We ran PET-OMat-S (machine-learned potential) on the (110) surface of CoNiSi2 (Pmm2) (4.4 Å film) and found that its surface energy is 1.16 J/m².
When InGa2Al2As5 (No. 8) is calculated with DFT-PBE, the computed band gap is 0.53 eV.
When an ultrathin sheet of WSSe (No. 164) (4 monolayers) is calculated with HSE06@PBE, the computed band gap is 1.44 eV. As measured, WSSe (P3m1) has an optical gap of 1.9 eV (film, 1 layer, 0 K, photoluminescence).
We ran DFT-r2SCAN on KRbH2 (No. 123) and found that its computed widest gap near the Fermi level is 3.253 eV and its computed gap between filled and empty levels is 3.253 eV.
We ran DFT-PBEsol on Cu (Fm-3m) and found that its volume is 11.3 Å³ per atom. When Cu (Fm-3m) is measured, the volume is 11.81 Å³/atom (diffraction).
We ran DFT (LDA) on a chlorine atom occupying a sulfur lattice site (next to 3 Mo) in WMoS2Te2 (No. 156) (1 out of 8) (remark: doubtful) and found that its net spin moment of the cell is 0.008 μB and its largest spin moment on one atom is 0.003 μB.
We ran PET-MAD-S 1.6 (machine-learned potential) on PdPtTe2 (No. 160) and found that its elastic constant C44 is 23.91 GPa.
When the (110) surface of FeCu (P4/mmm) (3.5 Å film) is calculated with RPBE, the density of states within about 0.2 eV of the Fermi level is 1.066 states/eV per atom, the spin polarisation near the Fermi level is -74.15 % and the largest spin moment on one atom is 2.712 μB.
We ran DFT-r2SCAN on a (11-20) film of CsMgCl3 (about 7 Å thick (on the ordered crystal's own axes), with I for the outermost Cl) and found that its ionization energy is 6.25 eV.
When a neutral phosphorus-site vacancy in boron subphosphide (No. 166) (periodic cell with 28 atoms) is calculated with DFT (LDA) (remark: doubtful: the moment doesn't fit the electron count, so bands are partly filled on this k-mesh), the net spin moment of the cell is 0.830 μB and the largest spin moment on one atom is 0.194 μB.
When NbWSe4 (No. 187) is calculated with rev-vdW-DF2, the density of states within about 0.4 eV of the Fermi level is 0.417 states/eV per atom.
When a (001) slab of CoWP (No. 62) (slab thickness = 6.7 Å) is calculated with r2SCAN+rVV10 (remark: doubtful: it includes the strain energy of another functional's geometry), the surface energy is 2.93 J/m².
We ran DFT-PBEsol on YScAlN3 (No. 10) and found that its volume is 11.3 Å³ per atom.
We ran DFT-PBEsol on Ni4SiGe3 (No. 6) (remark: doubtful: it includes the strain energy of another functional's geometry) and found that its energy of mixing from NiGe and NiSi in the Pnma structure is 6.195 meV/atom.
When an ultrathin sheet of SnCuO2 (No. 8) (2 monolayers) is calculated with r2SCAN+rVV10, the density of states at the Fermi level is 0.262 states/eV per atom.
We ran HSE06@PBE on an iodine atom occupying a chlorine lattice site (site 2 of 2) in CsRbO6Cl2 (No. 160) (1 out of 6) and found that its computed widest gap near the Fermi level is 5.861 eV and its computed gap between filled and empty levels is 5.861 eV.
When tetragonal thallium indium telluride is calculated with DFT-PBEsol, the computed gap between filled and empty levels is 0.151 eV.
We ran DFT-r2SCAN on a (10-11) slab of NiFe (No. 166) (slab thickness = 4.3 Å) and found that its magnetic moment is 1.82 μB per atom.
We ran DFT-PBEsol on a neutral Si-on-Ge antisite in Si2GeSn (Pmm2) (32-atom cell, from the pure elements) and found that its formation energy is 0.09 eV.
When a (11-20) slab of Li2Ag2Cl3Br (No. 160) (slab thickness = 9.5 Å) is calculated with HSE06+D3(BJ), the computed band gap is 3.76 eV.
We ran DFT-PBE on ilmenite nickel titanium oxide (No. 148) (remark: not the ground state) and found that its largest spin moment on one atom is 1.530 μB. In experiments on it, the ordered moment is 2.25 μB (ilmenite, for Ni).
When a nitrogen atom occupying an oxygen lattice site (next to 2 Al and 2 In) in InAlO3 (No. 155) (1 out of 24) is calculated with DFT-r2SCAN, the net spin moment of the cell is 1 μB and the largest spin moment on one atom is 0.596 μB.
When a (11-20) slab of Al5P3As2 (No. 160) (slab thickness = 5.9 Å) is calculated with DFT-HSE06, the computed band gap is 1.01 eV.
When a (010) slab of ScNbSi2 (No. 31) (slab thickness = 13.9 Å) is calculated with DFT-PBE, the mean distance to the nearest neighbour is 2.517 Å, the distance between the film's outermost nuclei is 12.26 Å and the shortest distance between two atoms is 2.398 Å.
When a (001) slab of epsilon-FeSi-type nickel monosilicide (slab thickness = 8.9 Å) is calculated with DFT-PBEsol, the work function is 4.80 eV. As measured, NiSi (Pnma) has a work function of 4.82 eV.
When the (010) surface of TiIrO4 (P21/c) (6.9 Å film) is calculated with DFT-PBEsol, the surface energy is 1.59 J/m².
We ran DFT (LDA) on the (11-20) surface of AgInAsI (R3m) (8.6 Å film) and found that its ionization energy is 5.48 eV.
We ran DFT-PBE on a (11-20) slab of ferroelectric LN (slab thickness = 10.3 Å) and found that its ionization energy is 7.03 eV.
We ran r2SCAN+rVV10 on a (100) slab of LaNi2P2 (No. 139) (slab thickness = 7.9 Å) and found that its density of states within about 0.2 eV of the Fermi level is 0.694 states/eV per atom.
When a (100) slab of zirconium titanate (No. 4) (slab thickness = 9.9 Å) is calculated with PBE+U, the ionization energy is 7.11 eV.
We ran DFT-PBEsol on a (100) slab of Sc3RuC4 (No. 71) (slab thickness = 6.6 Å) and found that its mean distance to the nearest neighbour is 1.834 Å, its distance between the film's outermost nuclei is 5.094 Å and its shortest distance between two atoms is 1.349 Å.
We ran HSE03 on an ultrathin sheet of InGaTe2 (No. 186) (3 monolayers) (remark: doubtful) and found that its ionization energy is 4.91 eV.